Au7Ge (space group Fm-3m); DFT-r2SCAN; cell volume per atom: 17.6 Å³/atom
Zn5CdS2Se4 (space group P1); DFT-PBEsol; theoretical smallest direct gap: 1.278 eV
LiY2Ag (space group No. 123); DFT (LDA); lowest zone-center optical phonon frequency (negative if imaginary): 88.81 cm-1
ZnO (space group P42/mnm); MS-B86bl; cell volume per atom: 12.8 Å³/atom [experiment: ZnO (P63mc): volume = 11.90 Å³/atom (293 K, diffraction)]
In4BP5 (space group R3m), on the lattice of Ga4BP5; DFT-r2SCAN (remark: without LO-TO splitting); highest Γ-point phonon frequency: 841 cm-1
PbSiGe2 (space group C2/m), +3% uniaxial strain along [010], other dimensions held; DFT-PBEsol; N(E) within ~0.2 eV of EF: 0.084 states/eV per atom; E_strain: 6.976 meV/atom; uniaxial stress (tension positive): 2.782 GPa
Hf3CN2 (space group No. 164); PET-OMAD-S (machine-learned potential); elastic constant C44: 193.8 GPa; Poisson's ratio from the Hill-averaged bulk and shear moduli: 0.231; polycrystalline longitudinal sound velocity: 5.880 km s⁻¹; speed of sound (shear waves, polycrystal): 3.477 km s⁻¹; Debye temperature ΘD from the average sound velocity: 505.5 K
TiZrS2Se2 (space group No. 164), at p = 6 GPa; HSE06+D3(BJ); N(E) within ~0.2 eV of EF: 0.105 states/eV per atom